First-principles data

Formula	Space group	Case	Theory	Remark	Result	experiment
SnS₂	Fd3̄m	-	derived from AMSET without the carriers' screening of phonons (r²SCAN's bands fitted to HSE06's, with spin-orbit coupling), and from the phonons' Boltzmann equation (r²SCAN)	-	maximum p-type thermoelectric figure of merit at 900 K (κL scaled from 300 K) 0.6	-
Li₂PdAu	P4/mmm	-	phonons alone in r²SCAN, at 300 K	-	mean free path of conduction electrons at room temperature with the r2SCAN meta-GGA 27.9 nm	-
Si₆O₉N₂	R3̄c	-	r²SCAN+rVV10	-	enthalpy of formation -2.70 eV per atom	-
Ta₈MoGa₂Sn	P4₂/mmc	-	DFT (r2SCAN)	-	magnetization M 0.00 μ_B/atom	-
Ga4Si3P4N12	P-43n	(221) surface	DFT (r2SCAN)	may be polar	specific surface energy 2.32 J m-2	-
Fe₅F₁₈	P3̄1m	-	r²SCAN+U	-	ρ 2.77 g cm⁻³; ΔE vs. competing phases 32 meV per atom	-
AgZn₃	P6₃/mmc	-	DFT (r2SCAN)	-	majority-minus-minority spin polarisation of the current 0.00 %; lowest Drude plasma frequency in any crystal direction 8.84 eV; largest plasma energy ħω_p along any direction 8.86 eV; ρλ 9.4 10⁻¹⁶ Ω m²; resistivity–mean free path product along the most favorable axis 9.2 10⁻¹⁶ Ω m²; ρ × λ (worst-case axis) 9.5 10⁻¹⁶ Ω m²	-
RuVO4	P-421m	-	DFT (r2SCAN)	-	largest site-resolved magnetic moment 0.44 μB; μ_0M_s 0.00 T; absolute spin polarisation at the Fermi level 0.00 %	-
ZnGa₄N₅	I4̄	-	DFT (r2SCAN)	-	majority-minus-minority spin polarisation of the current 0.00 %; lowest Drude plasma frequency in any crystal direction 2.98 eV; largest plasma energy ħω_p along any direction 3.04 eV; ρλ 18.4 10⁻¹⁶ Ω m²; resistivity–mean free path product along the most favorable axis 18.3 10⁻¹⁶ Ω m²; ρ × λ (worst-case axis) 18.5 10⁻¹⁶ Ω m²	-
Sc6Au5	Immm	(015) surface	DFT (r2SCAN)	-	WF 3.15 eV	-
Pb3BiTe2	P-3m1	-	r²SCAN+rVV10	-	intermediate principal plasma energy normalized to the largest 1; flat-surface solar absorptance 33 %; plasmonic figure of merit −ε′/ε″ at 350 nm 1.86; reflectivity at 350 nm 76 %; difference in %R between polarizations (λ = 350 nm) 5 points	-
W₂OsN	P6₃/mmc	-	r²SCAN, from the Fermi surface	-	average plasma frequency 4.08 eV	-
LiPdGa₂	Fm3̄m	-	DFT-PBEsol	-	room-temperature resistivity 9.9 μΩ cm	-
Sc3ReOs2Ge2B	Amm2	-	DFT (r2SCAN)	-	enthalpy of formation -0.65 eV per atom	-
Cd₂Nb₂O₇	Fd3̄m	-	DFT (r2SCAN)	-	magnetization M 0.00 μ_B/atom	-
Ca2(O2)F2	P21/m	-	the Bethe-Salpeter equation for an X-ray absorption spectrum (on r²SCAN's bands)	-	X-ray absorption cross section at the first maximum of the oxygen K edge from the Bethe–Salpeter equation 5.32 Mb	-
Mo3C2	C2/m	-	DFT (r2SCAN)	-	magnetization M 0.00 μ_B/atom	-
TaW₂	P4/mmm	-	r²SCAN, intrinsic part, bands filled at 300 K	-	collinear spin Hall conductivity from r2SCAN with spins parallel to the spin current 17 ħ/e S/cm; spin Hall conductivity σSH from the r2SCAN meta-GGA -819 ħ/e S/cm	-
chromatite (CaCrO₄)	-	-	r²SCAN+U	-	volume per atom 13.6 Å³ per atom	volume = 13.89 Å³/atom (diffraction)
RbPt₆Cd₆	Immm	-	DFT (r2SCAN)	-	r2SCAN plasma frequency 4.09 eV; r2SCAN square-wire resistivity ρ (w = 8 nm, T = 300 K) 27.5 μΩ cm; phonon contribution to the resistivity at 77 K (Ziman formula, r2SCAN meta-GGA) 4.70 μΩ cm; Drude relaxation time at room temperature (r2SCAN) 13.2 fs; temperature coefficient of the phonon-limited resistivity at room temperature in r2SCAN 0.343 % per K; ρ_max/ρ_min over crystal directions 2.40	-
K₃AgBa₄Hf₄Nb₄O₂₄	P4̄3m	temperature: 300	Boltzmann equation in PET-MAD, on a structure that the potential relaxed and DFT didn't	-	relative contribution of four-phonon processes to the scattering of heat-carrying modes at room temperature, from the Boltzmann transport equation with a machine-learned potential 9.6 %; phonon mean free path at which the normalized cumulative κL reaches 0.5 (BTE with an MLFF, T = 300 K) 5.0 nm; aa component of the lattice thermal conductivity tensor at room temperature (phonon Boltzmann equation, ML interatomic potential) 3.59 W m-1 K-1; MLIP-based phonon thermal conductivity in the b direction at room temperature from Boltzmann transport theory 3.59 W m-1 K-1; κph ∥ c (300 K, BTE, ML potential) 3.59 W m-1 K-1	-
Ta₄Ru₃	R3̄m	-	DFT-PBEsol	-	bulk modulus 253 GPa	-
MgZnTe₂	P3m1	-	r²SCAN+rVV10	-	volume per atom 28.1 Å³ per atom	-
GdAlWO₆	Pna2₁	-	hybrid DFT (HSE06)	-	theoretical minimum direct band gap 4.91 eV	-
GaNbO4	C2/m	-	r²SCAN+rVV10	-	ρ 5.06 g cm⁻³; ΔE vs. competing phases 22 meV per atom; cohesive energy Ec 6.11 eV per atom	-
Tl₆TeO₁₂	R3̄	(0001) face	DFT (r2SCAN)	-	specific surface energy 0.57 J m-2	-
ScAlCTe	P4₁	-	DFT (r2SCAN)	-	ρ 4.17 g cm⁻³; ΔE vs. competing phases 378 meV per atom; cohesive energy Ec 4.89 eV per atom	-
TlSbSe₂	P1̄	-	r²SCAN+rVV10	-	lattice thermal conductivity along the most conductive direction at room temperature (BTE, r2SCAN) 0.67 W m-1 K-1	-
Mg2Ti3O8	P63mc	-	r²SCANh, of the electrons alone, at long wavelengths	-	refractive index anisotropy (Δn) 0.417; refr. index 2.079	-
Pb₆CdTe₇	R3̄	-	r²SCAN+rVV10	-	magnetization M 0.00 μ_B/atom	-
NaBiSiS₄	P4/nnc	-	DFT (r2SCAN)	-	ρ 3.37 g cm⁻³; ΔE vs. competing phases 80 meV per atom; cohesive energy Ec 3.59 eV per atom	-
TcGa2Sn	P21/c	-	r²SCAN+rVV10, harmonic	-	min. optical phonon freq. at Γ (DFT-r2SCAN, neg. if imag.) 59 cm⁻¹; ω_max(Γ) (r2SCAN, no LO-TO splitting) 297 cm⁻¹; lowest cell-doubling phonon frequency (r2SCAN, negative if imaginary) 53 cm⁻¹; wavenumber of the largest imaginary mode at the r²SCAN level (written as negative, 0 if absent) 0 cm⁻¹; phonon cutoff frequency from r2SCAN 330 cm⁻¹; average phonon frequency ⟨ω⟩ calculated with r2SCAN 163 cm⁻¹	-